First-principles data

BiRuO3 [P4mm] (at 20 GPa) was studied in DFT-LDA, where its volume equals 11 Å³/atom. Hf3GeO8 [Amm2, #38] was studied in DFT (PBEsol), where its volume equals 11 Å³/atom. AgCu2Sb [F-43m, #216] (under 2 GPa) was studied in PET-MAD-S 1.6 (machine-learned potential), where its volume equals 16 Å³/atom. anti-NiAs-type niobium mononitride was studied in r2SCAN meta-GGA, where its volume equals 11 Å³/atom. Measurements on it find a volume of 10.55 Å³/atom (diffraction). Within DFT (PBEsol), HgCd3S3Se [P3m1, #156] is found to have a volume of 26 Å³/atom. Pb3SeTe2 [P-3m1] was studied in DFT-LDA, where its volume equals 31 Å³/atom. Within MACE-MPA-0 (machine-learned potential), Ta2MoCo9 [R3m, #160] (-1.6% (0001) biaxial strain) is found to have a volume of 12 Å³/atom. lithium hydride [Fm-3m, #225] (+2% (001) biaxial strain) was studied in DFT (PBEsol), where its volume equals 8 Å³/atom. As measured, unstrained LiH (Fm-3m) has a volume of 8.45 Å³/atom (diffraction).